We ran rev-vdW-DF2 on VHfTaS₆ (No. 148) (R-3 ordering, 0% unlike pairs) and found that its volume is 19.5 Å³ per atom.
We ran PBEsol on Ca₄Ni₄Cd (No. 12) and found that its calculated band gap is 0.00 eV.
When AgCuIn2 (P-6m2) is calculated with PBEsol, the lowest optical phonon at the zone centre (negative if imaginary) is 53.16 cm⁻¹.
When CaCd2P2 (P-3m1) (-2% biaxial strain in the (0001) plane) is calculated with PBEsol, the strain normal to the (0001) plane is 1.451 %.
When TiAuB (No. 164) is calculated with RPA@r²SCAN, the energy of formation is -0.63 eV per atom.
When Fe₂Pt₅Zn (No. 139) (ferromagnetic (001) sheets with alternating magnetization) is calculated with HSE12, the calculated band gap is 0.00 eV.
When Hg₄SeSTe₂ (No. 82) is calculated with SevenNet-l3i5 (machine-learned potential), the bulk modulus is 39 GPa.
We ran LAK on cubic K₂LiAlH₆ and found that its energy of formation is -0.39 eV per atom.
We ran PET-OMat-S (machine-learned potential) on CoPtSi (No. 129) and found that its bulk modulus is 210 GPa.
When monteponite (CdO) (-0.8% isotropic strain within the (001) plane) is calculated with PET-OMat-S (machine-learned potential), the volume is 13.6 Å³ per atom. When unstrained CdO (Fm-3m) is measured, the volume is 12.94 Å³/atom (diffraction).
We ran PBEsol on Sn₄SSeTe₂ (No. 123) (keeping the Ge₄SSeTe₂ lattice) and found that its density of states within about 0.2 eV of the Fermi level is 0.164 states/eV per atom.
When Ti₄C₂TeSe (No. 187) is calculated with r2SCAN, the shear modulus (Hill average) is 112.0 GPa, the Young's modulus (Hill average) is 272.1 GPa, the elastic constant C11 is 301.0 GPa, the elastic constant C12 is 88.80 GPa, the elastic constant C13 is 86.93 GPa and the elastic constant C33 is 299.6 GPa.
When C₃H₁₂InN (No. 160) is calculated with HSE06+D3, the density is 1.654 g/cm³, the mean distance to the nearest neighbour is 1.265 Å, the lattice constant a is 9.163 Å, the lattice constant c is 7.332 Å and the mean distance from the In site to its 3 nearest neighbours is 1.735 Å.
When NaCaTlSn (No. 216) is calculated with EV93 (remark: doubtful: the gap is so narrow that the bands may be inverted), the mean electron mass is 0.13 electron masses.
When Pt3Ir2Co5 (P3m1) (+1.5% biaxial strain in the (0001) plane) is calculated with r2SCAN, the lattice constant a is 2.717 Å, the lattice constant c is 21.02 Å, the density is 15.63 g/cm³, the mean distance to the nearest neighbour is 2.541 Å, the shortest distance from Ir to its first shell of neighbours is 2.600 Å and the longest distance from Ir to its first shell of neighbours is 2.816 Å.
When GaAl₂P₃ (No. 9) is calculated with r²SCAN+D3(BJ), the hole mass (harmonic mean over directions) is 0.322 m_e.
When Sr₂Sc₂O₅ (No. 123) is calculated with vdW-DF2, the mean electron mass is 0.78 electron masses.
We ran PBEsol+SOC on ScSb₂ (No. 129) (keeping the USb₂ lattice) and found that its density of states within about 0.4 eV of the Fermi level is 0.726 states/eV per atom.
We ran r²SCAN+D3(BJ) on fcc Ar (No. 225) (at 1.5 gigapascals) and found that its calculated band gap is 9.86 eV. Measurements on Ar (Fm-3m) at ambient pressure find a band gap of 14.2 eV (exciton series limit in absorption and reflection).
We ran PBEsol on MnRh₂Al₄ (No. 123) and found that its density of states within about 0.4 eV of the Fermi level is 0.507 states/eV per atom, its shear modulus (Hill average) is 70.59 GPa, its Young's modulus (Hill average) is 184.5 GPa, its elastic constant C11 is 283.4 GPa, its elastic constant C12 is 69.99 GPa and its elastic constant C13 is 123.9 GPa.
We ran PBEsol on HfPdCoGa (No. 216) and found that its energy of formation is -0.55 eV per atom.
We ran r2SCAN on Au₂ZnGeSe₄ (No. 31) and found that its volume is 25.1 Å³ per atom.
When TaCoSi (No. 166) is calculated with HSE06, the elastic constant C13 is 130.8 GPa, the elastic constant C33 is 363.9 GPa, the elastic constant C44 is 115.5 GPa, the Poisson's ratio (Hill average) is 0.272, the longitudinal speed of sound in a polycrystal is 5.890 km/s and the transverse speed of sound in a polycrystal is 3.296 km/s.
We ran HSE06 on Fr₂AsOF₅ (No. 107) and found that its calculated band gap is 5.18 eV.
When LaTiNO₂ (No. 24) (+3% isotropic strain within the (001) plane) is calculated with PBEsol, the calculated smallest direct gap is 1.402 eV.
We ran r2SCAN on ZnSe (No. 160) and found that its volume is 22.7 Å³ per atom. In experiments on ZnSe (F-43m), the volume is 22.76 Å³/atom (diffraction).
We ran r²SCAN+D4 on C₂As₂F₁₂N₂Te₄ (No. 14) (remark: doubtful) and found that its mean electron mass is 2.79 electron masses.
We ran MACE-MPA-0 (machine-learned potential) on La₂CrCo₃P₄ (No. 115) and found that its shear modulus (Hill average) is 70.78 GPa, its Young's modulus (Hill average) is 178.8 GPa, its elastic constant C11 is 217.3 GPa, its elastic constant C12 is 68.80 GPa, its elastic constant C13 is 86.64 GPa and its elastic constant C33 is 214.5 GPa.
When Sc₂Ge₂O₅ (No. 164) is calculated with evGW@r²SCAN, the calculated smallest direct gap is 1.750 eV and the median energy of the optical transitions is 6.046 eV.
We ran PBEsol+DMFT on Na₂MnS₂ (No. 72) (remark: not the ground state) and found that its largest lasting moment of a d shell in the paramagnet is 4.673 μB and its largest instantaneous moment of a d shell is 4.707 μB.
We ran HSE06 on AgAuPbO₂ (No. 15) and found that its calculated smallest direct gap is 1.925 eV.
We ran WC on FePdNi (No. 12) and found that its net moment is 1.25 μB per atom.